Calculated properties

Within GGA-PBEsol, a two-dimensional crystal of NbTaTe4 is found to have a density of states within about 0.2 eV of the Fermi level of 0.937 states/eV per atom.
Within r²SCAN, CsCl-type MgPd is found to have a density of states within about 0.2 eV of the Fermi level of 0.430 states/eV per atom, a mean Fermi velocity of 8.255 10⁵ m/s and a melting point of 1633 K.
hcp niobium was studied in GGA-PBE, where its density of states within about 0.2 eV of the Fermi level equals 1.336 states/eV per atom and its mean Fermi velocity equals 5.063 10⁵ m/s.
fluorite-type PtSn2 was studied in GGA-PBEsol, where its density of states within about 0.2 eV of the Fermi level equals 0.346 states/eV per atom, its mean Fermi velocity equals 8.875 10⁵ m/s, its shear modulus (Hill average) equals 26.51 GPa, its Young's modulus (Hill average) equals 73.49 GPa, its elastic constant C11 equals 150.8 GPa and its elastic constant C12 equals 86.06 GPa.
Experiment gives CoPt (P4/mmm) an ordered moment of 1.7 μB (for Co, on a powder). Within LDA, L11 CoPt is found to have a density of states within about 0.2 eV of the Fermi level of 1.065 states/eV per atom, a mean Fermi velocity of 3.961 10⁵ m/s, a spin polarisation near the Fermi level of -61.58 % and a largest spin moment on one atom of 1.827 μB.
Within GGA-PBE, silicon carbide (SiC) (space group P6_3/mmc) (+2% axial strain in the [11-20] direction) is found to have a density of states within about 0.2 eV of the Fermi level of 0.111 states/eV per atom, an energy relative to the unstrained cell of 5.372 meV/atom and a uniaxial stress, positive in tension of 10.06 GPa.
Within LDA, C3Ge2PbTi4 (space group R3m) (6 GPa) is found to have a density of states within about 0.2 eV of the Fermi level of 0.419 states/eV per atom.
Within GGA-PBE, CMoTi (space group P3m1) ((10-10) biaxial strain, ε = -1.2%) is found to have a density of states within about 0.2 eV of the Fermi level of 0.611 states/eV per atom, a mean Fermi velocity of 2.178 10⁵ m/s, an energy relative to the unstrained cell of 3.987 meV/atom and a mean in-plane stress, positive in tension of -4.235 GPa.
MoSb2 (space group Pnnm) was studied in GGA-PBEsol, where its density of states within about 0.2 eV of the Fermi level equals 0.855 states/eV per atom.
Within GGA-PBEsol, gallium-II (space group I-43d) is found to have a density of states within about 0.2 eV of the Fermi level of 0.430 states/eV per atom.
Within LDA, AlCoFeNi (space group P4mm) (shear strain of +3% between the [100] and [001] directions) is found to have a density of states within about 0.2 eV of the Fermi level of 0.871 states/eV per atom, a mean Fermi velocity of 2.480 10⁵ m/s, a spin polarisation near the Fermi level of -58.29 % and a largest spin moment on one atom of 2.912 μB.
Within GGA-PBE, SnSiGe2 (space group R3m) (remark: doubtful) is found to have a density of states within about 0.2 eV of the Fermi level of 0.057 states/eV per atom.